[r2SCAN + spin-orbit coupling] Na4(BrO3)(ClO3)3 (R3): band gap Eg including spin-orbit coupling (r2SCAN) = 5.48 eV
[r2SCAN + spin-orbit coupling] Ga4GeSe7 (Pc): band gap Eg including spin-orbit coupling (r2SCAN) = 2.07 eV
[r2SCAN + spin-orbit coupling] Ba11InSb9 (Iba2): band gap Eg including spin-orbit coupling (r2SCAN) = 0.92 eV
[r2SCAN + spin-orbit coupling] BaTiO3 (P21/m): band gap Eg including spin-orbit coupling (r2SCAN) = 4.20 eV [expt.: BaTiO3 (P4mm): band gap 3.2 eV (undoped)]
[r2SCAN + spin-orbit coupling] Ca3GeTe4 (Pmn21): band gap Eg including spin-orbit coupling (r2SCAN) = 1.57 eV
[r2SCAN + spin-orbit coupling] YbBeF4 (P21/c): band gap Eg including spin-orbit coupling (r2SCAN) = 0.06 eV
[r2SCAN + spin-orbit coupling] Ca2LaPaBi4 (P2/m): band gap Eg including spin-orbit coupling (r2SCAN) = 0.14 eV
[r2SCAN + spin-orbit coupling] C20H20Cl2N2O4 (P-1): band gap Eg including spin-orbit coupling (r2SCAN) = 1.87 eV
[r2SCAN + spin-orbit coupling] ZrSnS3 (Pnma): band gap Eg including spin-orbit coupling (r2SCAN) = 1.14 eV [expt.: band gap 1.21 eV (powder, optical measurement)]
[r2SCAN + spin-orbit coupling] Rb3PdF5 (P4/mbm): band gap Eg including spin-orbit coupling (r2SCAN) = 2.68 eV
[r2SCAN + spin-orbit coupling] Rb3Tl2I5 (C2/m): band gap Eg including spin-orbit coupling (r2SCAN) = 3.00 eV
[r2SCAN + spin-orbit coupling] ScTaRh2Sb2 (Pmn21): band gap Eg including spin-orbit coupling (r2SCAN) = 0.75 eV
[r2SCAN + spin-orbit coupling] PbSb2O6-type CaSb2O6 (P-31m): band gap Eg including spin-orbit coupling (r2SCAN) = 3.67 eV [expt.: band gap 3.6 eV (layered structure)]
[r2SCAN + spin-orbit coupling] Ba3SrBi2S (Immm): band gap Eg including spin-orbit coupling (r2SCAN) = 0.44 eV
[r2SCAN + spin-orbit coupling] Ba3AsN (P63/mmc): band gap Eg including spin-orbit coupling (r2SCAN) = 1.04 eV
[r2SCAN + spin-orbit coupling] C17H14FeO3 (P-1): band gap Eg including spin-orbit coupling (r2SCAN) = 2.56 eV